DFT results

crystal & symmetry & theory & atomic volume [A^3/atom] & measured \\
\hline
tantalum pentoxide & C2/m, no. 12 & PET-OMat-S (machine-learned potential) & 18.6 & Ta2O5 (Pmmm): volume = 12.73 Å³/atom (diffraction) \\
Zr$_{2}$VMnGe$_{2}$ & P$\bar{4}$m2, no. 115 & MACE-MPA-0 (machine-learned potential) & 16.9 & - \\
YFe$_{2}$O$_{6}$ & P$\bar{3}$1m, no. 162 & DFT-PBEsol & 10.9 & - \\
scandium iodide & Cmcm, no. 63 & r²SCAN+D3(BJ) & 37.5 & - \\